r²SCAN gives NaMnW2O8 in P2/c a magnetic moment of 0.00 Bohr magnetons per atom.
PBEsol predicts that WTi3O8 in Cmmm has a magnetic moment of 0.02 Bohr magnetons per atom.
r²SCAN predicts that Tl3FeF6 in Fm-3m has a magnetic moment of 0.00 Bohr magnetons per atom.
PBEsol gives VPb3 in Pm-3n a magnetic moment of 0.80 Bohr magnetons per atom.
PBEsol gives TiIrCoAl in Pmmm a magnetic moment of 0.21 Bohr magnetons per atom.
PBE gives FeMoPBi in P3m1 a magnetic moment of 0.34 Bohr magnetons per atom.
PBEsol gives L12 Fe3Ga a magnetic moment of 1.74 Bohr magnetons per atom.
PBEsol gives Pb2BiVO6 in P4/mmm (remark: not the ground state) a magnetic moment of 0.11 Bohr magnetons per atom.
r²SCAN predicts that V3Co2NiSi3 in P3m1 (+1.6% uniaxial strain along [1-100], other dimensions held) (remark: doubtful: the run may have ended in a false, metastable or unconverged electronic or spin state) has a magnetic moment of 0.11 Bohr magnetons per atom.
PBE gives CoMnNiS4 in Imma a magnetic moment of 0.33 Bohr magnetons per atom.
When EuIn2As2 (P63/mmc) is measured, the saturation moment per atom is 1.38 μB (single crystal, in a saturating field, 2 K, magnetization isotherm). r²SCAN gives EuIn2As2 in P63/mmc a magnetic moment of 1.40 Bohr magnetons per atom.
r²SCAN gives MnCoSb2As2 in Pm (at 8 GPa) a magnetic moment of 0.32 Bohr magnetons per atom.
LDA predicts that La3TiAl2O9 in Cmmm has a magnetic moment of 0.06 Bohr magnetons per atom.
BLYP predicts that FeSeO4 in Cmcm (remark: not the ground state) has a magnetic moment of 0.34 Bohr magnetons per atom.
PBEsol+U predicts that grattarolaite (Fe3PO7) (remark: not the ground state) has a magnetic moment of 1.36 Bohr magnetons per atom.
WC predicts that CoAg2Al2 in R-3m (spins alternating (11-20) planes) has a magnetic moment of 0.00 Bohr magnetons per atom.
PBE predicts that a sheet of VS2 has a magnetic moment of 0.30 Bohr magnetons per atom.
SCAN gives Sr2RuSnO6 in P4/mmm (remark: not the ground state) a magnetic moment of 0.20 Bohr magnetons per atom.
Experimentally, unstrained Fe3C (cementite, Pnma) has a saturation moment per atom of 1.2 μB (291 K, average per Fe atom at 18 C). LDA gives Fe3C in Pnma (-0.75% biaxial strain in the (100) plane) a magnetic moment of 1.34 Bohr magnetons per atom.
PBE predicts that Ca2NiGe3 in Pnnm has a magnetic moment of 0.00 Bohr magnetons per atom.
PBE gives Fe4CoNi in Pm (+2.25% shear strain between [100] and [010]) a magnetic moment of 2.07 Bohr magnetons per atom.
r²SCAN+rVV10 predicts that NbMo2ReS8 in P3m1 (-3% biaxial strain in the (0001) plane) has a magnetic moment of 0.04 Bohr magnetons per atom.
LDA predicts that SrFe2HfO6 in R32 has a magnetic moment of 0.68 Bohr magnetons per atom.
PBEsol predicts that Co6TiSiGe5 in P6mm (+1.5% uniaxial strain along [0001], other dimensions held) has a magnetic moment of 0.03 Bohr magnetons per atom.
PBE+U gives Cr4Cu3O8 in P-1 a magnetic moment of 0.35 Bohr magnetons per atom.
LDA gives BaCoSO in Cmcm (+2.25% uniaxial strain along [010]) a magnetic moment of 0.69 Bohr magnetons per atom.
BLYP+U predicts that NiHgF3 in Pm-3m (spins alternating (110) planes) has a magnetic moment of 0.00 Bohr magnetons per atom.
PBEsol predicts that GdAuIn in P-62m has a magnetic moment of 2.37 Bohr magnetons per atom.
In experiments on Ni (Fm-3m), the saturation moment per atom is 0.6 μB (bulk value). r²SCAN predicts that gamma-Ni has a magnetic moment of 0.73 Bohr magnetons per atom.
LDA gives CsCl-type TiAu a magnetic moment of 0.06 Bohr magnetons per atom.
PBE+U gives Eu2PdIn8 in P4/mmm a magnetic moment of 0.00 Bohr magnetons per atom.
r²SCAN predicts that Cs2MnP2O7 in Cc has a magnetic moment of 0.00 Bohr magnetons per atom.